Hf8C5 (R-3m, No. 166)
functional: r2SCAN
length of lattice vector a: 6.543 Å
cell parameter along the c axis: 15.96 Å
ρ: 12.53 g cm⁻³
average nearest-neighbor distance: 2.267 Å
average distance d_avg from Hf to the 3 nearest atoms: 2.271 Å

RuTi(110) (Pm-3m, No. 221), 10.7 Å film
functional: PBEsol
remark: doubtful: it includes the strain energy of another functional's geometry
specific surface energy: 2.85 J m⁻²

Mg2SnGeO4 (Pm, No. 6)
functional: PBE+D3(BJ)
remark: doubtful: the cell and its end members may not have kept one structure
E_mix (ref. MgSnO2 and MgGeO2, both P21/m): 16.67 meV atom⁻¹

Cd5S2SeTe2 (Cm), neutral Se-on-Te antisite (site 1 of 2), 30-atom cell, from the pure elements
functional: MACE-MPA-0 (machine-learned potential)
defect formation energy: -0.40 eV

GaSe, sheet
functional: LDA
electron affinity (EA): 3.61 eV

LiPd2Sn (Fm-3m), Zn substituting for Li, 1 in 8
functional: AM05
density of states within about 0.4 eV of the Fermi energy: 0.408 states/eV per atom

α-MoO3 (Pnma), sheet, 2 layers
functional: PBEsol
hole effective mass (harmonic mean over directions): 1.162 m₀

ZnHfO3 (R3c, No. 161)
functional: PBEsol
length of lattice vector a: 5.264 Å
cell parameter along the c axis: 14.27 Å
ρ: 8.492 g cm⁻³
average nearest-neighbor distance: 2.003 Å
shortest interatomic contact: 1.994 Å

AuInSn (P3m1), (11-20) surface, 7.5 Å film
functional: PBE
specific surface energy: 0.42 J m⁻²

KCu4Se3 (P4/mmm, No. 123), neutral N in an interstitial position (N_i), 32-atom cell
functional: PBEsol
density of states within about 0.4 eV of the Fermi energy: 0.387 states/eV per atom

TaWC2(010) (C2/m, No. 12), 4.7 Å film
functional: PBEsol
specific surface energy: 3.20 J m⁻²

NbWSi4 (Cmmm)
functional: PBEsol
bulk modulus B: 208 GPa

In2AlN3 (P3m1, No. 156), substitutional Si on the Al site (SiAl) (site 2 of 2), 1 in 6
functional: LDA
theoretical energy gap between occupied and unoccupied states: 0.000 eV

graphite (C) (P63/mmc), sheet, 4 layers
functional: LDA
remark: doubtful
electron work function: 4.59 eV
experimental value: C (graphene, P63/mmc): work function = 4.39 eV (monolayer, threshold X-PEEM)

SnCSi10 (Cm, No. 8)
functional: PBE
average distance d_avg from Sn to the 4 nearest atoms: 2.471 Å
average distance d_avg from C to the 4 nearest atoms: 2.111 Å

B6N3AsP2 (Cm)
functional: PBEsol
ρ: 3.818 g cm⁻³
average nearest-neighbor distance: 1.681 Å
length of lattice vector a: 15.20 Å
cell length b: 2.892 Å
cell parameter along the c axis: 4.823 Å
lattice angle β of the conventional cell: 90.14 °